Rb2HgBiF6 in Fm-3m by WC → Fermi-level density of states 0.327 states/eV per atom
Hf₂BaSrO₆ in P4/mmm by MACE-MPA-0 (machine-learned potential) → mean atomic volume 14.5 Å³/atom
Al3N2P in Imm2 by PBE → lowest zone-centre optic mode frequency (negative when imaginary) 168.6 cm⁻¹
hexagonal WC in P-6m2 by BLYP → ΔE$_f$ -0.23 eV per atom; vs measured: formation enthalpy -9.1 kcal/mol (hexagonal)
CdHgZnSe$_3$ in P3m1 by HSE03 (remark: doubtful: differences from other cells or methods may come from unequal k-meshes, smearings or other settings) → calculated lowest direct band-gap energy E$_{dir}$ 0.738 eV
MnPtSb in P4$_2$/mmc by PBEsol → mean atomic volume 19.9 Å³/atom; vs measured: MnPtSb (F-43m): volume 19.81 Å³/atom (diffraction)
Li2AgBr3 in C2/m by SevenNet-0+D3(BJ) (machine-learned potential) → Voigt–Reuss–Hill shear modulus 12.94 GPa, E$_{Hill}$ 34.28 GPa, Poisson's ratio (Voigt–Reuss–Hill average) 0.325, isotropic aggregate V$_P$ 3.249 km/s, v$_t$ (polycrystal) 1.655 km/s, Debye temperature from elastic wave velocities 199.6 K
HfZr3O8 in Cmmm by revTPSS (remark: doubtful: it includes the strain energy of another functional's geometry) → ΔE$_f$ -3.44 eV per atom
B$_2$NP in R3m by PBE → ΔE$_f$ -0.26 eV per atom
Li$_3$Cu$_3$PAs in P3m1, +2% uniaxial strain parallel to [1$\bar{1}$00] by PBEsol → a 4.117 Å, lattice parameter c 7.442 Å, ρ$_{calc}$ 4.902 g/cc, average nearest-neighbour interatomic distance 2.394 Å, minimum first-shell distance around As 2.381 Å, distance from arsenic to the furthest atom in its first coordination sphere 2.753 Å
BiInSe$_3$, two-dimensional crystal by PBE+SOC (remark: doubtful) → IP 6.07 eV
Cd6Se5Te in R3, +1% uniaxial strain along [0001] by bond-order (force field) → strain-induced change in total energy 0.476 meV atom⁻¹, σ (uniaxial, tension positive) 0.552 GPa
TaW$_2$ZrS$_8$ in Pmm2 by GFN1-xTB (tight binding) → K$_0$ 58 GPa
Lu$_3$Ni$_2$Ge$_2$ in Pbcm by PBE → highest spin magnetic moment among all atomic sites 0.000 μB
Sr$_2$Hf$_2$SiCl$_5$ in Immm by PBEsol → a 3.897 Å, lattice parameter b 7.538 Å, lattice parameter c 16.01 Å, ρ$_{calc}$ 5.207 g/cc, average nearest-neighbour interatomic distance 2.662 Å
CuAg2TeS3Cl in Cm by PBE (remark: without LO-TO splitting) → highest optical phonon frequency at Γ 333 cm⁻¹
Hf2Si2SeS in P4mm, +0.5% uniaxial strain along [001] by rev-vdW-DF2 → strain-induced change in total energy 0.121 meV atom⁻¹, σ (uniaxial, tension positive) 0.507 GPa
NbTiN$_2$ in R3m by PBE (remark: doubtful: it includes the strain energy of another functional's geometry) → ΔE$_f$ -1.12 eV per atom
RbKNb$_2$O$_6$ in P4/mmm by TPSS (remark: doubtful) → hole effective mass (harmonic mean over directions) 1.441 mₑ
Ba$_2$ZrPbO$_6$ in P4/mmm by LDA (VWN) → calculated lowest direct band-gap energy E$_{dir}$ 0.859 eV
ScAlO$_3$ in C2/m by PBE → ΔE$_f$ -3.27 eV per atom
Ge$_3$Si$_3$N$_8$ in R3, +1.2% (10$\bar{1}$0) biaxial strain by PBE → lattice parameter c 5.865 Å, ρ$_{calc}$ 4.540 g/cc, average nearest-neighbour interatomic distance 1.781 Å, minimum first-shell distance around Ge 1.826 Å, distance from germanium to the furthest atom in its first coordination sphere 1.890 Å, lattice strain perpendicular to the (10$\bar{1}$0) planes -0.781 %
β-CuBr by GFN1-xTB (tight binding) → mean atomic volume 24.5 Å³/atom; vs measured: volume 23.77 Å³/atom (diffraction)
CsMnI$_3$ in P6$_3$/mmc, +3% (0001) biaxial strain by PBE → net spin moment 0.00 μ_B/atom